Sn4Se3S5 (Cm), atomically thin sheet, 1L by PBE+D3 (remark: doubtful) → ionization energy 6.3 eV
YScN2 (P-1), neutral N vacancy (next to 3 Sc and 3 Y), 24-atom cell by LDA → mean outward shift of the defect site's first shell of neighbours 0.071 Å, largest shift of a host atom 0.111 Å
BaCd11 (I4_1/amd), Ag at the Cd position (site 2 of 3), 1 in every 22 substituted by vdW-DF-cx (remark: doubtful: it includes the strain energy of another functional's geometry) → substitution energy 0.0 eV
Cd8S4TeSe3 (P3m1) by HSE06@PBE → calculated band gap 1.2 eV
CaC2-type LaC2, (110) slab, 11.2 Å thick by r2SCAN → density of states within about 0.2 eV of the Fermi level 0.360 states/eV per atom
LaFeSi (P4/nmm), (100) slab, 8.1 Å thick by vdW-DF-C09 → work function 3.0 eV; vs measured: LaFeSi (P4/nmm): work function = 3.2 eV (powder)
Ni2PdSb4 (C2/m), (001) slab, 5.3 Å thick by PBE → work function 4.3 eV
Ge2CO2 (I-4m2), atomically thin sheet, 5L by PBE+D3(BJ) → calculated smallest direct gap 1.519 eV
Mo2S3Se (P21/m), sheet, 2 layers by optB88-vdW → ionization energy 5.9 eV
HfZrO4 (I4_1/a), neutral Hf vacancy defect, 24-site supercell by PBE → net spin moment of the cell 3.996 μB, largest spin moment on one atom 0.515 μB
Ta3Nb2VN6 (P3), neutral Nb vacancy defect (3-fold site), 36-atom cell, chemical potentials of the pure elements by r2SCAN (remark: doubtful: it includes the strain energy of another functional's geometry) → formation energy 5.1 eV
Si2N2O (Cmc2_1), (010) slab, 8.3 Å thick by PBEsol → electron affinity 3.6 eV